Mg2Zn2CdS2Te3 (space group Cm)
functional: GGA-PBEsol
formation enthalpy: -0.68 eV per atom

BeZnTe2 (space group Pmn2_1, orthorhombic), +2.4% uniaxial strain along [001], other dimensions held
functional: vdW-DF2
E_strained − E_unstrained: 3.165 meV per atom
σ (uniaxial, tension positive): 1.548 GPa

Ti2CoAl3 (space group P4/mmm, tetragonal)
functional: PET-OMat-S (machine-learned potential)
atomic volume: 14.7 Å³/atom

scheelite SrWO4 (space group I4_1/a, tetragonal)
functional: HSE06+BSE
binding energy of the lowest Q = 0 exciton: 1.814 eV
lowest dipole-allowed exciton energy: 4.597 eV
n_BSE(589 nm): 1.948
measured: refractive index = 1.8765 (scheelite, single crystal, at 808 nm, in the basal plane, minimum deviation prism)

TiSn2S4Se2 (space group P-3m1, trigonal)
functional: vdW-DF3-opt1
formation enthalpy: -0.73 eV per atom

Mg2HgZnTeSe3 (space group Pmm2, orthorhombic)
functional: LDA
harmonic average of the effective mass of holes over crystal directions: 0.239 m_0
modulus of rigidity (Hill average): 16.98 GPa
VRH Young's modulus: 46.02 GPa
highest Γ-point phonon frequency of the simulation cell: 295.3 cm^-1
mixing enthalpy with respect to Pmm2 Mg2HgZnTe4 and Pmm2 Mg2HgZnSe4: 13.52 meV per atom
Poisson's ratio (Voigt–Reuss–Hill average): 0.355

Zr2W3Al (space group R-3m, rhombohedral)
functional: HSE
electronic DOS in a window of about ±0.2 eV centered on the Fermi energy: 0.808 states/eV per atom

Ga2AlP3 (space group Pmm2, orthorhombic)
functional: PET-OMAD-S (machine-learned potential)
formation enthalpy: -0.46 eV per atom

MgIr3 (space group Imm2, orthorhombic), -1.5% biaxial strain in the (001) plane
functional: HSEsol
atomic volume: 13.7 Å³/atom

LuNi4Al (space group F-43m, cubic)
functional: PET-OMat-S (machine-learned potential)
lowest ω_opt(Γ) (< 0 if imaginary): 95.91 cm^-1

LiBeN (space group P2_1/c, monoclinic)
functional: PET-OMat-S (machine-learned potential)
atomic volume: 8.5 Å³/atom
measured: volume = 8.58 Å³/atom (diffraction)

HfZrS4 (space group P2/m, monoclinic), -2.4% biaxial strain in the (001) plane
functional: HSE06+D3(BJ)
computed bandgap energy: 1.42 eV

Hg6Se2Te3S (space group C2, monoclinic)
functional: rev-vdW-DF2
atomic volume: 28.0 Å³/atom

Zr2InN MAX phase
functional: PET-OMat-S (machine-learned potential)
lowest ω_opt(Γ) (< 0 if imaginary): 58.58 cm^-1

CaFeMnP2 (space group I-4m2)
functional: MACE-MPA-0 (machine-learned potential)
remark: doubtful: it relaxed to a cell whose proportions differ from the given one's by over 8%
lowest ω_opt(Γ) (< 0 if imaginary): 168.2 cm^-1

α-cristobalite GeO2 (space group P41212), +2.25% uniaxial strain along [100], other dimensions held
functional: HISS
computed bandgap energy: 6.80 eV
measured: unstrained GeO2 (rutile, P42/mnm): band gap = 4.68 eV

scheelite LuNbO4 (space group I4_1/a, tetragonal)
functional: AM05
atomic volume: 11.8 Å³/atom

Cs3Rb2AgSb2 (space group R-3m)
functional: GGA-PBEsol
lowest ω_opt(Γ) (< 0 if imaginary): 31.50 cm^-1
mean clamped-ion dielectric constant: 7.198
direction-averaged n(0): 2.683

LiBa2AgAs2 (space group P-6m2)
functional: PET-MAD-S 1.6 (machine-learned potential)
stiffness matrix element C44: 28.98 GPa
Poisson's ratio (Voigt–Reuss–Hill average): 0.207
vL (polycrystal): 3.960 km s⁻¹
aggregate shear-wave velocity VS: 2.406 km s⁻¹
Debye temperature from elastic constants: 262.2 K

NaVCl6 (space group R-3, rhombohedral)
functional: r²SCAN
ρ_calc: 2.223 g/cm³
mean NN distance: 2.339 Å
unit cell dimension c: 6.929 Å
average distance from the Na site to its 12 nearest neighbors: 3.452 Å

KHCl2 (space group I4/mcm, tetragonal)
functional: LAK
atomic volume: 22.6 Å³/atom

TiCl3 (space group R-3, rhombohedral), at 3 GPa
functional: r²SCAN+D3(BJ)
net spin moment: 0.25 Bohr magnetons per atom

NaSrSeCl (space group R3m, rhombohedral)
functional: r²SCAN
remark: doubtful
harmonic average of the effective mass of holes over crystal directions: 1.150 m_0

MgNa2SiSe4 (space group I-42m), on the lattice of MgAg2SiSe4
functional: HISS+SOC
computed bandgap energy: 3.35 eV

half-Heusler NbIrSn, +0.8% biaxial strain in the (001) plane
functional: r²SCAN
atomic volume: 20.1 Å³/atom

LaCr2Si2C (space group P4/mmm, tetragonal), -1% uniaxial strain along [001]
functional: HSE
atomic volume: 14.1 Å³/atom

fcc Pb
functional: r²SCAN
computed bandgap energy: 0.00 eV
measured: band gap = 0 eV (a metal, no gap)

Ti3In2 (space group R-3m)
functional: PET-OMat-S (machine-learned potential)
stiffness matrix element C44: 49.48 GPa
Poisson's ratio (Voigt–Reuss–Hill average): 0.338
vL (polycrystal): 4.669 km s⁻¹
aggregate shear-wave velocity VS: 2.310 km s⁻¹
Debye temperature from elastic constants: 288.7 K

SrMgSb (space group I4/mmm, tetragonal), at 8 GPa
functional: SevenNet-0+D3(BJ) (machine-learned potential)
atomic volume: 25.2 Å³/atom

Ba3SeTe2 (space group P-3m1, trigonal)
functional: MS0
atomic volume: 41.7 Å³/atom

LaIrBiO6 (space group P312, trigonal)
functional: PBEsol+U
electronic DOS in a window of about ±0.2 eV centered on the Fermi energy: 0.509 states/eV per atom
spin polarization near EF: -53.82 %
highest spin magnetic moment among all atomic sites: 0.608 μ_B

Zn2SSe (space group Pmc21)
functional: r²SCAN
remark: without LO-TO splitting
highest Γ-point phonon frequency: 311 cm^-1